{"formula": "Fe1 Pd1 Pt2", "sg": "P4/mmm", "xc": "HSE", "remark": "not the ground state", "bulk elastic modulus [GPa]": 213}
{"formula": "Al2 Ru1 Ti1", "sg": "Fm-3m", "case": "fixed TiAgAl2 cell", "xc": "r²SCAN", "⟨dNN⟩ [Å]": 2.754, "mean bond length between the Ru site and its 8 nearest neighbours [Å]": 2.754}
{"formula": "ZrSi2-type hafnium digermanide", "xc": "HSE", "near-Fermi-level density of states (DOS, window half-width ≈ 0.2 eV) [states/eV per atom]": 0.279}
{"formula": "Au1 Cu2 Zn5", "sg": "I4/mmm", "case": "fixed Pd5AuCu2 cell", "xc": "rev-vdW-DF2", "near-Fermi-level density of states (DOS, window half-width ≈ 0.2 eV) [states/eV per atom]": 0.258}
{"formula": "Cd1 Mg2 S2 Se1", "sg": "Imm2", "xc": "GGA-PBEsol", "θD^el [K]": 255.3}
{"formula": "Al1 Pb1 Re1", "sg": "P4/nmm", "xc": "GGA-PBEsol", "remark": "without LO-TO splitting", "highest optical phonon frequency at Γ [1/cm]": 356}
{"formula": "Ge1 Ni1 Ru1 Si1 Sr1", "sg": "C2221", "xc": "GGA-PBEsol", "bulk elastic modulus [GPa]": 92}
{"formula": "nickel dioxide", "sg": "P63mc", "case": "ε_biax = +1.5% in the (0001) plane", "xc": "PET-OMat-S+D3(BJ) (machine-learned potential)", "lowest zone-center optical phonon frequency (negative if imaginary) [1/cm]": 45.01}
{"formula": "Nb8 Sn1", "sg": "Fmmm", "xc": "r2SCAN+D3(BJ)", "average volume per atom [Å3/atom]": 18.1}
{"formula": "cadmium hexafluorozirconate", "sg": "Fm-3m", "xc": "r²SCAN", "computed minimum direct band gap [eV]": 7.191}
{"formula": "Ba1 Co1 N1 Pd1 Sr1", "sg": "Imma", "xc": "SG4", "remark": "doubtful: the cell and its end members may not have kept one structure", "excess enthalpy over a mechanical mixture of P4/mmm Sr2CoPdN and P4/mmm Ba2CoPdN [meV atom⁻¹]": 11.52}
{"formula": "As2 Ba1 Ca1 Li2", "sg": "P-3m1", "xc": "MS1", "orientationally averaged effective hole mass (harmonic average) [mₑ]": 0.242}
{"formula": "Ni5Al", "sg": "Cmmm", "case": "-4.5% uniaxial strain along [001]", "xc": "PBEsol+DMFT", "computed energy gap [eV]": 0.00}
{"formula": "Br1 Cl3 Sb4 Se4", "sg": "P3m1", "case": "uniaxial [1-100] strain of -1.2%", "xc": "HSE06+D3(BJ)", "computed energy gap [eV]": 1.45}
{"formula": "Ca1 Ir2 Zr1", "sg": "P4/mmm", "case": "-4.5% biaxial strain parallel to (001), zero out-of-plane strain", "xc": "MACE-MPA-0 (machine-learned potential)", "lowest zone-center optical phonon frequency (negative if imaginary) [1/cm]": 89.68}
{"formula": "GeSbSe3", "sg": "R3m", "xc": "HSE03+SOC", "computed energy gap [eV]": 0.00}
{"formula": "Bi1 Os1 Pd1", "sg": "F-43m", "xc": "HSE", "formation energy per atom [eV per atom]": 0.74}
{"formula": "Cu1 Sn4", "sg": "Ccce", "xc": "HISS", "average volume per atom [Å3/atom]": 23.7}
{"formula": "Al3 Ga1 Mg2 O8", "sg": "Cm", "xc": "LDA", "formation energy per atom [eV per atom]": -3.11}
{"formula": "Ga2 Pt1 Ru1 Ti2", "sg": "P-6m2", "xc": "GGA-PBEsol", "formation energy per atom [eV per atom]": -0.69}
{"formula": "Hg5Se2Te3", "sg": "I-4m2", "xc": "Stillinger-Weber (force field)", "bulk elastic modulus [GPa]": 46}
{"formula": "Pt1 W1 Zr6", "sg": "I4/mmm", "case": "4.5 GPa", "xc": "r2SCAN+SOC", "near-Fermi-level density of states (DOS, window half-width ≈ 0.2 eV) [states/eV per atom]": 0.967}
{"formula": "Mg3SSeTe", "sg": "Cm", "xc": "r2SCAN+D4", "remark": "doubtful: it includes the strain energy of another functional's geometry", "formation energy per atom [eV per atom]": -1.39}
{"formula": "Mg1 S3 Zn2", "sg": "P3m1", "case": "2 GPa", "xc": "HSE06+BSE", "n at 589 nm including e–h interaction": 2.465}
{"formula": "Ba1 C2 O6 Sr1", "sg": "P21/m", "xc": "r2SCAN+rVV10", "formation energy per atom [eV per atom]": -2.49}
{"formula": "Al3 B2 Ga3 P8", "sg": "R3m", "xc": "GGA-PBEsol", "remark": "doubtful", "mean electronic dielectric constant ε∞": 9.852, "κl,avg (300 K) [W/mK]": 19.74, "in-plane (⊥ c) lattice thermal conductivity at 300 K [W/mK]": 23.79, "lattice thermal conductivity parallel to c (300 K) [W/mK]": 11.65, "average κL at 300 K (isotopically pure) [W/mK]": 20.27, "directionally averaged long-wavelength refractive index": 3.139}
{"formula": "silver zinc tin sulfide", "sg": "I-42m", "xc": "CAM-B3LYP", "computed energy gap [eV]": 4.08}
{"formula": "Cd6HfO8", "sg": "Fm-3m", "xc": "r2SCAN+D3(BJ)", "lowest zone-center optical phonon frequency (negative if imaginary) [1/cm]": 57.39, "signed birefringence (nε − nω)": 0.000}
{"formula": "Ge1 Mg1 O8 Sb2", "sg": "C2/m", "xc": "r²SCAN", "mean bond length between the Sb site and its 4 nearest neighbours [Å]": 1.889}
{"formula": "Li3PS4", "sg": "I-42m", "xc": "HISS", "computed energy gap [eV]": 4.54}
{"formula": "Mg1 Mn2 O8", "sg": "P-3m1", "xc": "r2SCAN+D3(BJ)", "formation energy per atom [eV per atom]": -1.51}
{"formula": "C54 titanium disilicide", "case": "ε_biax = -1.2% in the (001) plane", "xc": "MS-PBEl", "computed energy gap [eV]": 0.00, "observed": "unstrained TiSi2 (Fddd): band gap = 0 eV (a metal, no gap)"}